First-principles data

compound; space group; case; lab value; functional; calculated E_gap [eV]
Pb; Fm-3m; -; band gap 0 eV (a metal, no gap); SCAN; 0.00
monoclinic Li2ZrO3(010) slab; -; slab thickness = 13.6 Å; bulk Li2ZrO3 (C2/c): smallest direct gap 5.5 eV (powder, UV-vis diffuse reflectance); HSE06@PBE; 4.84